Calculated properties

Crystal  Symmetry  Case  Theory  Cell volume per atom [Å3/atom]  measured
ZrZn  Pm-3m  -  WC  18  volume = 18.56 Å³/atom (diffraction)
TiAgAl<sub>2</sub>  No. 123  -  OFR2  16  -
CaGa<sub>2</sub>SiN<sub>4</sub>  No. 121  -  r2SCAN+D3(BJ)  12  -
BaMgPd<sub>2</sub>Zn<sub>2</sub>  No. 164  biaxial ε<sub>∥</sub> = -0.5%, (11-20) plane  WC  21  -
RuCo<sub>5</sub>  No. 65  -  r2SCAN+rVV10  11  -
Pt<sub>2</sub>AgAu<sub>5</sub>  No. 139  ε_[110] = -3%, uniaxial  HSE06  17  -
RhIn2  Fm-3m  -  HSE06  21  -
W<sub>2</sub>MoS<sub>6</sub>  No. 8  -  r2SCAN+rVV10  18  -
LiAl<sub>2</sub>S<sub>3</sub>I  No. 8  -  PBEsol  23  -
Hg<sub>4</sub>S<sub>2</sub>SeTe  No. 121  -  HSE06  29  -
SrSn2S3  I4/mmm  -  PBEsol  25  -
KNa<sub>2</sub>Au<sub>3</sub>SbP  No. 160  -  HSE06  25  -
YbNi<sub>2</sub>Si<sub>2</sub>  No. 139  -  r2SCAN  15  -
Ga3NAs2  I-4m2  -  PBEsol  18  -
Zn<sub>3</sub>Sn<sub>3</sub>Sb<sub>4</sub>P<sub>2</sub>  No. 8  -  r2SCAN  28  -
Pt<sub>5</sub>Sn  No. 12  -  HSE06  16  -
K2PdClBr3  Amm2  -  SevenNet-0 (machine-learned potential)  35  -
Bi<sub>2</sub>OS<sub>2</sub>  No. 129  biaxial ε<sub>∥</sub> = +2%, (001) plane  HSE06+D3  22  -
calcite-type gallium borate  -  ε_[0001] = +1.6%, uniaxial  PET-MAD-S 1.6 (machine-learned potential)  9  unstrained GaBO3 (R-3c): volume = 8.53 Å³/atom (100 K, diffraction)
Zr2S4Br3Cl  P1  -  HSE06+D3(BJ)  24  -
Sr<sub>3</sub>Ca<sub>5</sub>As<sub>4</sub>  No. 5  -  HISS  30  -
ScNb<sub>2</sub>Mg  No. 123  -  PET-OMat-S (machine-learned potential)  20  -
Ge<sub>3</sub>O<sub>4</sub>  No. 55  -  PET-MAD-S 1.6 (machine-learned potential)  13  -
MgCd<sub>3</sub>Hg<sub>2</sub>Te<sub>6</sub>  No. 156  -  AM05  35  -